DFT results

We ran PET-OMAD-S (machine-learned potential) on wurtzite indium monophosphide (remark: without LO-TO splitting) and found that its top optical phonon is 321 cm⁻¹. Measurements on InP (zinc blende (B3), F-43m) find a highest zone-centre phonon of 306.9 cm⁻¹ (confocal micro-Raman). When Ag3AuPdSn in P1, #1 is calculated with DFT-PBEsol (remark: doubtful), the energy of mixing from Ag4AuSn and Pd4AuSn in the C2 structure is -20.85 meV/atom.